CSi in Cmmm, No. 65, neutral antisite C on the Si sublattice, simulation box of 28 atoms by PBE+D3(BJ) => average displacement of first-nearest-neighbor atoms away from the defect site -0.286 Å, maximum host-atom displacement 0.295 Å
C49-Si₂Ti(0 0 1), film thickness 8.9 Å by revPBE (remark: doubtful: it includes the strain energy of another functional's geometry) => γ_surf 1.44 J m⁻²
GeO₄Si(0 1 0) in Cmmm, No. 65, film thickness 6.1 Å by DFT-PBEsol => γ_surf 0.93 J m⁻²
ThCr2Si2-type BaRu2As2 in I4/mmm, (101) surface, 11.9 Å film by DFT-PBE => density of states within about 0.2 eV of the Fermi energy 0.669 states/eV per atom
Al₂MnO₄ spinel in Fd-3m, No. 227 by DFT (LDA) => max. atomic spin moment m_s 4.678 Bohr magnetons; vs measured: ordered moment 3.91 μB (cubic, for Mn, 4.2 K)
Pt3NiAl6 in P3m1, (11-20) surface, 8.3 Å film by PET-OMat-S (machine-learned potential) => γ_surf 1.38 J m⁻²
GeSiW₂(11-20) in P-6m2, No. 187, film thickness 4.7 Å by DFT-PBE => workfunction 4.40 eV
AsGa₃Sb₂(0 1 0) in Imm2, No. 44, film thickness 6.3 Å by DFT-PBEsol (remark: doubtful) => workfunction 4.78 eV
Ge₃Si₇ in R3m, No. 160, neutral Ge-site vacancy (site 3 of 3), silicon-rich, 30 atoms/cell by DFT-PBEsol (remark: doubtful: it includes the strain energy of another functional's geometry) => energy of formation 3.59 eV
NaPSn(11-20) in P6₃mc, No. 186, film thickness 3.8 Å by HSE06@PBE => computed electronic band gap 1.23 eV; vs measured: bulk NaPSn (P63mc): optical gap 0.95 eV (from a Tauc plot for an indirect gap, at an unstated temperature, by diffuse reflectance)
rock salt ClCs(0 0 1) in Fm-3m, No. 225, film thickness 3.5 Å by HSE06@PBE => computed lowest direct band-gap energy E_dir 5.620 eV; vs measured: bulk ClCs (Pm-3m): band gap 8.0 eV
AsIn₂Sb in P-4m2, No. 115 by DFT-PBEsol => alloy formation enthalpy from the F-43m parent compounds InSb and InAs 21.21 meV per atom